Computed values

DFT-PBEsol run on AlNi2Hf2Sb in I-42d, No. 122 finished: cell volume per atom = 18 Å^3/atom
DFT-r2SCAN run on PtPd8Cu2 in C2/m, No. 12 finished: cell volume per atom = 14 Å^3/atom
MACE-MPA-0+D3(BJ) (machine-learned potential) run on Rb2TeBr6 in I4/m, No. 87 finished: cell volume per atom = 35 Å^3/atom
r2SCAN+D3(BJ)-ATM run on Ir2B3 in P6_3/mmc, No. 194 finished: cell volume per atom = 10 Å^3/atom
DFT-PBEsol run on Mg2ScCd in I4/mmm finished: cell volume per atom = 21 Å^3/atom
DFT-PBEsol run on HgCd2SeTe2 in Cmc2_1, No. 36 finished: cell volume per atom = 32 Å^3/atom
SevenNet-l3i5 (machine-learned potential) run on L21 GaPd2Sc finished: cell volume per atom = 16 Å^3/atom [experiment: volume 15.97 Å³/atom (diffraction)]
DFT-r2SCAN run on NiSr2Si3 in P-62m, No. 189 finished: cell volume per atom = 22 Å^3/atom
SevenNet-l3i5 (machine-learned potential) run on Fe2GeO5 in Cmcm, No. 63 finished: cell volume per atom = 12 Å^3/atom
DFT-HSE06 run on RbMgAgTe2 in I-4m2 finished: cell volume per atom = 33 Å^3/atom
DFT-PBEsol run on Ni7Pt5 in C2/m, No. 12 finished: cell volume per atom = 13 Å^3/atom
DFT-PBEsol run on Co5GaBC in Imm2 finished: cell volume per atom = 9 Å^3/atom
DFT-r2SCAN run on La3Pt2Si4 in C2/m finished: cell volume per atom = 22 Å^3/atom
PET-OMat-S (machine-learned potential) run on Zn2Ni3Hf in P-3m1, No. 164 finished: cell volume per atom = 13 Å^3/atom
PET-OMat-S (machine-learned potential) run on IrAl6Si2 in P-62m finished: cell volume per atom = 16 Å^3/atom
PET-OMat-S (machine-learned potential) run on Ni4Ru3FeNb4Mg4 in P-43m, No. 215 finished: cell volume per atom = 15 Å^3/atom